YInB2N4 (space group Cm) by PBE -> cell volume per atom 13 A^3/atom
zinc-blende InAs by PBE -> cell volume per atom 30 A^3/atom [experimental value: volume 27.79 Å³/atom (diffraction)]
1T-TaS2 (space group P-3m1) by PBE+D3(BJ) -> cell volume per atom 18 A^3/atom [experimental value: TaS2 (Fmm2): volume 35.06 Å³/atom (diffraction)]
ordered InSb0.875As0.125 (space group Fmm2) by PET-OMAD-S (machine-learned potential) -> cell volume per atom 34 A^3/atom
Na2Au2TeSe (space group P4mm) by r2SCAN -> cell volume per atom 23 A^3/atom
SnGeSi (space group P3m1) by PET-OMat-S (machine-learned potential) -> cell volume per atom 27 A^3/atom
Ta2Mo (space group Fmmm) by EAM (force field) -> cell volume per atom 17 A^3/atom
cubic SrSnO3 (space group Pm-3m) by PBE+D3 -> cell volume per atom 14 A^3/atom [experimental value: SrSnO3 (Pnma): volume 13.13 Å³/atom (diffraction)]